Computed values

formula  space group  system  functional  remark  result  observed
ordered VZr0.5Ti0.5N2  Cmmm  -  r2SCAN-L  not the ground state; doubtful  density of electronic states g(E) within roughly 0.2 eV on either side of the Fermi level 0.712 states/eV per atom  -
Hf2AlN3  Immm  -  PET-OMat-S (machine-learned potential)  without LO-TO splitting  highest phonon wavenumber at q = 0 (without LO–TO splitting) 644 cm^-1  -
La3YO6  Cm  -  HISS  -  computed band gap 6.06 eV  -
ordered Cd0.75Zn0.25S0.75Te0.25  P3m1  under biaxial strain of -3% in the (0001) plane  r2SCAN meta-GGA  -  a 4.052 Å; c-axis lattice parameter 14.16 Å; density 5.167 g/cm^3; average nearest-neighbour interatomic distance 2.488 Å; shortest Zn–neighbor distance in the first coordination shell 2.323 Å; longest Zn–neighbour distance in the first coordination sphere 2.436 Å  -
Nb11Os  Immm  -  GFN1-xTB (tight binding)  without LO-TO splitting  highest phonon wavenumber at q = 0 (without LO–TO splitting) 196 cm^-1  -
TaNi5  C2/m  -  DFT (PBEsol)  -  computed band gap 0.00 eV  -
pyrochlore Lu2V2O7  -  at a pressure of 3 GPa  MACE-MPA-0 (machine-learned potential)  without LO-TO splitting  highest phonon wavenumber at q = 0 (without LO–TO splitting) 660 cm^-1  -
PdAlTe4  C2/m  under biaxial strain of -1.6% in the (001) plane  DFT (PBEsol)  without LO-TO splitting  highest phonon wavenumber at q = 0 (without LO–TO splitting) 289 cm^-1  -
CaMn2As2  P-3m1  +3% biaxial strain in (0001), no Poisson relaxation  r2SCAN meta-GGA  not the ground state; without LO-TO splitting  highest phonon wavenumber at q = 0 (without LO–TO splitting) 205 cm^-1  -
VB2  R-3m  -0.8% uniaxial strain parallel to [0001]  DFT (PBEsol)  without LO-TO splitting  highest phonon wavenumber at q = 0 (without LO–TO splitting) 1004 cm^-1  -
cubic diamond (C)  -  -2.4% uniaxial strain parallel to [111]  DFT (PBEsol)  -  mean atomic volume 5.5 A^3/atom  unstrained C (Fd-3m): volume 5.67 Å³/atom (diffraction)
Zr5TiN6  P-3m1  -  DFT (PBEsol)  -  intrinsic resistivity at 300 K 15.4 μΩ-cm  -